Calculated properties

Cr3VSi4 [R3] was studied in GGA-PBEsol, where its ρ_calc equals 5.471 g/cm3, its average nearest-neighbor distance equals 2.314 Å, its unit cell dimension a equals 6.474 Å, its lattice parameter c equals 8.008 Å and its mean distance between the vanadium site and the 13 closest atoms equals 2.628 Å.
CsInI2 [P-3m1] was studied in r²SCAN, where its heat of formation equals -1.2 eV atom⁻¹.
Within MACE-MPA-0 (machine-learned potential), Sn2SO3 [R-3m] is found to have a Voigt–Reuss–Hill shear modulus of 33.89 GPa, an aggregate Young's modulus Y (VRH) of 86.43 GPa, an elastic stiffness constant C11 of 105.6 GPa, an elastic stiffness constant C12 of 38.82 GPa, an elastic stiffness constant C13 of 38.66 GPa and an elastic stiffness constant C33 of 136.6 GPa.
Li2PbHfSe4 [Pmm2] (under 2 GPa) was studied in GGA-PBEsol, where its unit cell dimension a equals 3.842 Å, its unit-cell parameter b equals 5.394 Å, its lattice parameter c equals 8.373 Å, its ρ_calc equals 6.848 g/cm3, its average nearest-neighbor distance equals 2.676 Å and its min. Se–1NN distance equals 2.618 Å.
LaNbO4 (lanthanum niobate) [P-4m2] was studied in HSEsol, where its calculated minimum direct energy gap equals 3.342 eV. As measured, LaNbO4 (monoclinic fergusonite, C2/c) has a band gap of 4.35 eV (powder, UV-vis diffuse reflectance).
Within LDA, Na3In [I4/mmm] (under 6 GPa) is found to have a D(E) averaged from about 0.2 eV below to about 0.2 eV above E_F of 0.476 states/eV per atom and an average band velocity magnitude at E_F of 6.329 10⁵ m/s.
Sn2SH2 [C2/m] was studied in LDA (remark: without LO-TO splitting), where its ω_max(Γ) equals 1226 cm^-1.
HgFeBO4 [Ccc2] was studied in PBE+U, where its heat of formation equals -1.7 eV atom⁻¹.
W2N (ditungsten nitride) [P-31m] (biaxially strained by +1% in the (0001) plane) was studied in GGA-PBE, where its D(E) averaged from about 0.2 eV below to about 0.2 eV above E_F equals 0.477 states/eV per atom, its elastic strain energy equals 2.109 meV per atom and its mean in-plane stress (negative in compression) equals 2.986 GPa.
Within PET-OMat-S (machine-learned potential), Cu [Fm-3m] is found to have a bulk modulus B_0 of 145 GPa. In the lab, it shows a bulk modulus of 137 GPa (fcc, 298 K).
ordered Ge0.25Si0.75 [P3m1] (biaxially strained by +3% in the (0001) plane) was studied in Tersoff (force field), where its lowest Γ-point phonon frequency excluding acoustic modes (imaginary reported as negative) equals 136.8 cm^-1.
Hf2VN3 [P2_1/m] (nonmagnetic calculation) was studied in GGA-PBEsol, where its D(E) averaged from about 0.4 eV below to about 0.4 eV above E_F equals 0.455 states/eV per atom and its energy relative to the ferromagnetically initialized configuration equals -26.47 meV per V atom.
Within CHGNet 0.3.0 (machine-learned potential), CaHf2W2S6 [P4/mmm] is found to have a mean atomic volume of 19 Å³ per atom.
Within mBJ, PbSi2N4 [I-42d] is found to have an electron effective mass m* of 0.30 m_e.
PbHgTe2 [R-3m] (under 1 GPa) was studied in r²SCAN, where its unit cell dimension a equals 4.451 Å, its lattice parameter c equals 21.53 Å, its ρ_calc equals 8.942 g/cm3, its average nearest-neighbor distance equals 3.105 Å, its min. Hg–1NN distance equals 3.074 Å and its distance from Hg to its farthest first-shell neighbor equals 3.074 Å.
ZrTe2 (zirconium ditelluride) [P-3m1] (biaxially strained by +1% in the (0001) plane) was studied in PW91, where its D(E) averaged from about 0.2 eV below to about 0.2 eV above E_F equals 0.320 states/eV per atom and its average band velocity magnitude at E_F equals 5.024 10⁵ m/s.
Within r²SCAN, AgCoAsO4 [P2_1/c] is found to have a max. atomic spin moment m_s of 2.660 μB.
Within GGA-PBEsol, YSc2AlN4 [Cm] (+1.5% biaxial strain parallel to (100), zero out-of-plane strain) is found to have a m_h* (harmonic average over directions) of 0.444 m_e, an elastic strain energy of 7.028 meV per atom and a mean in-plane stress (negative in compression) of 6.613 GPa.
Within r²SCAN, Co2Ni3Si10 [R-3m] (+1.5% uniaxial strain along [0001]) is found to have a D(E) averaged from about 0.4 eV below to about 0.4 eV above E_F of 0.161 states/eV per atom.
Within WC, B2 MgAg is found to have a D(E) averaged from about 0.2 eV below to about 0.2 eV above E_F of 0.277 states/eV per atom and an average band velocity magnitude at E_F of 13.23 10⁵ m/s.
Within PBE+D3(BJ), t-selenium (biaxially strained by -1% in the (0001) plane) (remark: doubtful: it relaxed to a cell whose proportions differ from the given one's by over 8%) is found to have a mean atomic volume of 24 Å³ per atom. Experimentally, unstrained Se (P3121) has a volume of 27.26 Å³/atom (diffraction).
Within GGA-PBE, HfTa3C4 [Pm-3m] (biaxially strained by +2% in the (111) plane) is found to have a unit cell dimension a of 4.554 Å, a ρ_calc of 13.54 g/cm3, an average nearest-neighbor distance of 2.277 Å, a min. Hf–1NN distance of 2.277 Å, a distance from Hf to its farthest first-shell neighbor of 2.277 Å and an out-of-plane strain normal to (111) of -1.330 %.
Within SCAN, TiVGe2 [Cmmm] is found to have a D(E) averaged from about 0.2 eV below to about 0.2 eV above E_F of 0.614 states/eV per atom and an average band velocity magnitude at E_F of 3.534 10⁵ m/s.
AgLi3H8N4 [I-4] (+1.5% biaxial strain in the (001) plane) was studied in GGA-PBEsol, where its elastic strain energy equals 0.323 meV per atom and its mean in-plane stress (negative in compression) equals 0.741 GPa.
Within HSE06@PBE, SiGe5 [I-4m2] (under 4.5 GPa) is found to have a calculated energy band gap of 0.9 eV.
Within MS2, ordered CsCaCl1.5Br1.5 [Pmm2] (remark: doubtful) is found to have a m_h* (harmonic average over directions) of 1.522 m_e.
La2Ag17 [R-3m] was studied in r²SCAN, where its ρ_calc equals 9.316 g/cm3, its average nearest-neighbor distance equals 2.845 Å, its unit cell dimension a equals 9.591 Å, its lattice parameter c equals 14.17 Å and its average Ag-site bond length (first coordination sphere) equals 2.952 Å.
Within MACE-MPA-0 (machine-learned potential), TiMoCN [P3m1] is found to have a Voigt–Reuss–Hill shear modulus of 115.6 GPa, an aggregate Young's modulus Y (VRH) of 309.2 GPa, an elastic stiffness constant C11 of 485.0 GPa, an elastic stiffness constant C12 of 199.0 GPa, an elastic stiffness constant C13 of 237.7 GPa and an elastic stiffness constant C33 of 551.4 GPa.
Within PET-OMat-S (machine-learned potential), W2TeO9 [Cmmm] (-3.6% axial strain along [100] at fixed cross-section) is found to have an elastic strain energy of 23.59 meV per atom and a σ_uniaxial (tensile > 0) of -13.87 GPa.
stannite-type Cu2CoSiS4 was studied in HSE, where its max. atomic spin moment m_s equals 2.445 μB.
CaAu2Si2 [I4/mmm] was studied in SevenNet-l3i5 (machine-learned potential) (remark: without LO-TO splitting), where its ω_max(Γ) equals 436 cm^-1.
Within r²SCAN, Au2Zn [Fd-3m] (at the lattice parameters of Au2Pb) is found to have a D(E) averaged from about 0.2 eV below to about 0.2 eV above E_F of 0.292 states/eV per atom.